Lattice constant a, by material and method

### CsVBr3 (P63/mmc)
| source | value | notes |
|---|---|---|
| DFT-PBEsol | 7.46 Å | calculated |
| measured | 7.56 Å | CsNiCl3 type |
| measured | 7.57 Å | diffraction |

### Gd2Tl (P63/mmc)
| source | value | notes |
|---|---|---|
| DFT-PBEsol | 5.367 Å | calculated |
| measured | 5.399 Å | diffraction |

### SeO3 (P-421c)
| source | value | notes |
|---|---|---|
| r2SCAN+D3(BJ) | 9.599 Å | calculated |
| measured | 9.636 Å | diffraction |

### MgCe2Ni2 (P4/mbm)
| source | value | notes |
|---|---|---|
| DFT-PBEsol | 7.446 Å | calculated |
| measured | 7.596 Å | X-ray diffraction |

### EuAl3B4O12 (R32)
| source | value | notes |
|---|---|---|
| DFT-PBEsol | 9.326 Å | calculated |
| measured | 9.319 Å | huntite |

### rock-salt TiN (Fm-3m)
| source | value | notes |
|---|---|---|
| DFT-r2SCAN | 4.24 Å | calculated |
| revTPSS | 4.231 Å | calculated |
| DFT-PBEsol | 4.205 Å | calculated |
| DFT-PBE | 4.248 Å | calculated |
| DFT (LDA) | 4.176 Å | calculated |
| PBE0 | 4.206 Å | calculated |
| DFT-HSE06 | 4.204 Å | calculated |
| AM05 | 4.199 Å | calculated |
| measured | 4.244 Å | - |
| measured | 4.235 Å | NaCl type |
| measured | 4.24 Å | cubic, 298 K |

### CeAgSb2 (P4/nmm)
| source | value | notes |
|---|---|---|
| DFT-PBEsol | 4.351 Å | calculated |
| measured | 4.363 Å | tetragonal ZrCuSi2 type |
| measured | 4.364 Å | polycrystal, quoted from Sologub et al. |

### Hf2Ga (I4/mcm)
| source | value | notes |
|---|---|---|
| DFT-PBE | 6.718 Å | calculated |
| DFT-PBEsol | 6.604 Å | calculated |
| DFT-r2SCAN | 6.664 Å | calculated |
| measured | 6.686 Å | Al2Cu type |
| measured | 6.69 Å | diffraction |

### InFeO3 (P63/mmc)
| source | value | notes |
|---|---|---|
| DFT (LDA) | 3.259 Å | calculated |
| DFT-PBEsol | 3.306 Å | calculated |
| measured | 3.326 Å | 298 K, synchrotron X-ray powder diffraction |
| measured | 3.327 Å | 296 K, diffraction |

### SmMnSi (P4/nmm)
| source | value | notes |
|---|---|---|
| DFT-PBEsol | 3.913 Å | calculated |
| measured | 4.047 Å | powder X-ray diffraction |

### Sr2InTaO6 (Fm-3m)
| source | value | notes |
|---|---|---|
| DFT-PBEsol | 8.149 Å | calculated |
| DFT-HSE06 | 8.166 Å | calculated |
| DFT-r2SCAN | 8.188 Å | calculated |
| DFT-PBE | 8.252 Å | calculated |
| measured | 8.212 Å | diffraction |

### Rb2SiF6 (Fm-3m)
| source | value | notes |
|---|---|---|
| DFT-PBEsol | 8.399 Å | calculated |
| DFT-r2SCAN | 8.386 Å | calculated |
| measured | 8.47 Å | J1_1 (K2PtCl6 type), diffraction |
| measured | 8.452 Å | 298 K, X-ray powder diffraction |
| measured | 8.44 Å | powder, Debye-Scherrer X-ray diffraction |
| measured | 8.45 Å | K2PtCl6 type |

### YbCo2 (Fd-3m)
| source | value | notes |
|---|---|---|
| DFT-PBEsol | 7.004 Å | calculated |
| measured | 7.06 Å | C15 Cu2Mg type |
| measured | 7.114 Å | polycrystal, powder X-ray diffraction |
| measured | 7.12 Å | diffraction |

### cubic CsPbF3
| source | value | notes |
|---|---|---|
| DFT-PBEsol | 4.805 Å | calculated |
| DFT-PBE | 4.896 Å | calculated |
| DFT-r2SCAN | 4.832 Å | calculated |
| DFT (LDA) | 4.718 Å | calculated |
| measured | 4.803 Å | 298 K, neutron powder diffraction |
| measured | 4.81 Å | perovskite, high-temperature form |
| measured | 4.775 Å | diffraction |
| measured | 4.8 Å | diffraction |

### CsZn4As3 (P4/mmm)
| source | value | notes |
|---|---|---|
| DFT-HSE06 | 4.202 Å | calculated |
| DFT-r2SCAN | 4.172 Å | calculated |
| measured | 4.179 Å | 200 K, diffraction |

### ErMn6Sn6 (P6/mmm)
| source | value | notes |
|---|---|---|
| DFT-PBE | 5.443 Å | calculated |
| measured | 5.52 Å | - |